Calculated properties

* Al<sub>2</sub>Ga<sub>2</sub>N<sub>3</sub>As (space group Cmm2, #35): HSE06 calculated minimum vertical band gap 0.372 eV
* AlIn<sub>3</sub>O<sub>6</sub> (space group P-6m2, #187), -0.8% uniaxial strain along [11-20]: evGW0@r²SCAN calculated minimum vertical band gap 3.340 eV
* NaSnBr3 (space group Cmc21): LDA calculated minimum vertical band gap 2.346 eV
* CsNO2 (space group Cm): DD-RSH-CAM calculated minimum vertical band gap 8.405 eV
* MgZnSn2As4 (space group I-4), on the lattice of MgCdSn2As4: LAK calculated minimum vertical band gap 0.639 eV
* BiTaO<sub>5</sub> (space group P4/n, #85): HSE06 calculated minimum vertical band gap 2.415 eV, hole effective mass m<sub>h</sub>* harmonically averaged over directions 1.597 m_0
* Nb<sub>2</sub>O<sub>2</sub>IBr<sub>3</sub> (space group P1, #1), +2% uniaxial strain along [010]: r²SCAN+D3(BJ) calculated minimum vertical band gap 1.145 eV
* Y<sub>4</sub>Se<sub>3</sub>O<sub>4</sub> (space group Amm2, #38), on the lattice of La4Se3O4: HSE06 (remark: doubtful: the k-mesh, or the interpolation on it, may be too coarse) calculated minimum vertical band gap 1.375 eV
* Nb<sub>2</sub>HfO<sub>7</sub> (space group Pa-3, #205), at 2 GPa: TPSSh calculated minimum vertical band gap 4.835 eV
* HfBaSb<sub>2</sub>O<sub>8</sub> (space group C2/m, #12): r2SCAN (remark: doubtful: two programs disagree under PBEsol) calculated minimum vertical band gap 3.265 eV
* SrAs<sub>2</sub>O<sub>6</sub> (space group P-31m, #162), on the lattice of HgAs2O6: HSE06@PBE calculated minimum vertical band gap 5.690 eV
* RbKAuAs (space group P21/m): DD-RSH-CAM calculated minimum vertical band gap 2.046 eV
* Sn<sub>2</sub>Ge<sub>3</sub>S<sub>2</sub>Te<sub>3</sub> (space group Cm, #8), -1% uniaxial strain along [100]: DD-r²SCANH calculated minimum vertical band gap 0.788 eV
* Al<sub>5</sub>In<sub>2</sub>As<sub>5</sub>Sb<sub>2</sub> (space group R3m, #160): HISS+SOC calculated minimum vertical band gap 1.325 eV
* AgBaSeF (space group P4/nmm, #129), +1% uniaxial strain along [100]: HSE06 calculated minimum vertical band gap 2.208 eV, E(ε) − E(0) 0.493 meV/atom, uniaxial stress σ (positive in tension) 0.697 GPa
* BiO2 (space group C2/c), +2% uniaxial strain along [001]: optB86b-vdW calculated minimum vertical band gap 1.384 eV; vs experiment: unstrained BiO2 (monoclinic, C2/c): optical gap = 2.0 eV (powder, UV-Vis diffuse reflectance)
* Zn<sub>3</sub>S<sub>2</sub>Te (space group I-4m2, #119), -1.5% uniaxial strain along [001], other dimensions held: DD-RSH-CAM calculated minimum vertical band gap 2.573 eV
* tetragonal SiS2 (space group I-42d), +1.6% biaxial strain in the (110) plane, other dimensions held: HSE06 calculated minimum vertical band gap 4.422 eV
* RbSbTe<sub>2</sub> (space group R3m, #160), on the lattice of KSbTe2: r²SCAN+D4 calculated minimum vertical band gap 1.367 eV
* monoclinic FrK2I2Br (space group Cm): r²SCAN0 calculated minimum vertical band gap 5.578 eV
* SnRb<sub>2</sub>F<sub>2</sub>Cl<sub>4</sub> (space group C2/m, #12): AM05 calculated minimum vertical band gap 2.997 eV
* wurtzite CdSe, +0.75% uniaxial strain along [11-20]: HSE06 calculated minimum vertical band gap 1.551 eV; vs experiment: unstrained CdSe (P63mc): band gap = 1.7 eV (300 K)
* Ag2Al2SSe2Te (space group C2, #5), -1% biaxial strain in the (001) plane: B1WC calculated minimum vertical band gap 2.261 eV
* Zn<sub>2</sub>CaP<sub>2</sub> (space group P-3m1, #164), +4.5% uniaxial strain along [11-20], other dimensions held: HSE06 calculated minimum vertical band gap 1.584 eV
* In2AlGaS4 (space group P1): HSE06 calculated minimum vertical band gap 1.727 eV
* TiSi2C3 (space group Pmm2), on the lattice of ZrSi2C3: mBJ calculated minimum vertical band gap 1.978 eV
* Pb<sub>5</sub>S<sub>2</sub>Se<sub>2</sub>Te (space group R3m, #160), +2% uniaxial strain along [0001]: HLE16 calculated minimum vertical band gap 1.578 eV
* pyrite-type SiO<sub>2</sub> (space group Pa-3, #205): AM05 calculated minimum vertical band gap 4.451 eV; vs experiment: SiO2 (P42/mnm): optical gap = 8.75 eV (single crystal, 290 K, optical absorption threshold)
* roquesite (InCuS<sub>2</sub>), -3% biaxial strain in the (100) plane: B3LYP calculated minimum vertical band gap 1.450 eV, E(ε) − E(0) 9.692 meV/atom, mean in-plane stress (negative in compression) -2.358 GPa; vs experiment: unstrained InCuS2 (chalcopyrite, I-42d): band gap = 1.53 eV (single crystal, 300 K, spectroscopic ellipsometry)
* AgSr<sub>2</sub>P (space group R-3m, #166): TM calculated minimum vertical band gap 0.556 eV
* SiGe (space group P-3m1): WC (remark: doubtful: the gap is so narrow that the bands may be crossed or inverted) calculated minimum vertical band gap 0.043 eV
* MgCdZn2S4 (space group P-42m), +2% biaxial strain in the (001) plane, other dimensions held: HSE06 calculated minimum vertical band gap 2.967 eV, E(ε) − E(0) 7.427 meV/atom, mean in-plane stress (negative in compression) 2.601 GPa